{"compound": "Ga3Al2Sb5", "space_group": "C2", "method": "DFT (r2SCAN)", "lattice constant a [Å]": 13.76, "unit cell dimension b [Å]": 6.152, "lattice constant c [Å]": 9.726, "density [g cm⁻³]": 4.976, "average distance from each atom to its closest neighbor [Å]": 2.660, "angle β between the conventional lattice vectors a and c [deg]": 135.0}
{"compound": "CdMgSSe", "space_group": "R3m", "system": "+0.75% biaxial strain in the (0001) plane", "method": "DFT-PBEsol", "remark": "without LO-TO splitting", "highest optical phonon frequency at Γ [cm^-1]": 355}
{"compound": "AuNiIn", "space_group": "F-43m", "method": "hybrid DFT (HSE06)", "mean atomic volume [Å3/atom]": 19.3}
{"compound": "HgZnCdSe3", "space_group": "Cc", "system": "+2% uniaxial strain along [010]", "method": "hybrid DFT (HSE06)", "longest Zn bond length in the first coordination shell [Å]": 2.495, "average Poisson strain [%]": -0.665}
{"compound": "YFeB2O6", "space_group": "R-3", "method": "hybrid DFT (HSE06)", "remark": "not the ground state", "net magnetization [μB/atom]": 0.50}
{"compound": "HfPt2SSe5", "space_group": "P3m1", "method": "DFT (LDA)", "remark": "doubtful: it includes the strain energy of another functional's geometry", "ΔHf [eV/atom]": -0.71}
{"compound": "Pd2P4S11O", "space_group": "P2", "method": "WC", "remark": "doubtful: it includes the strain energy of another functional's geometry", "ΔHf [eV/atom]": -0.31}
{"compound": "Ba2Nb2O7", "space_group": "C2/m", "system": "at 8 GPa", "method": "DFT-PBEsol", "mean atomic volume [Å3/atom]": 14.6}
{"compound": "Ag2Cd2In2TeSe5", "space_group": "P1", "method": "DFT (r2SCAN)", "density [g cm⁻³]": 5.624, "average distance from each atom to its closest neighbor [Å]": 2.624, "lattice constant a [Å]": 7.538, "unit cell dimension b [Å]": 7.553, "lattice constant c [Å]": 7.580, "mean distance d_avg of the 4 nearest atoms from the Cd site [Å]": 2.699}
{"compound": "gallium niobate (GaNbO4)", "space_group": "I-4", "lab value": "GaNbO4 (C2): volume = 12.59 Å³/atom (diffraction)", "method": "PET-OMat-S (machine-learned potential)", "mean atomic volume [Å3/atom]": 25.9}
{"compound": "Zr4RuCu", "space_group": "Cmmm", "system": "+0.5% biaxial strain in the (100) plane", "method": "DFT (r2SCAN)", "lowest q = 0 optical phonon frequency ν_opt (minus sign if imaginary) [cm^-1]": 97.02}
{"compound": "Cu2GaAlSe3S", "space_group": "P1", "method": "DFT-PBEsol", "mean atomic volume [Å3/atom]": 20.5}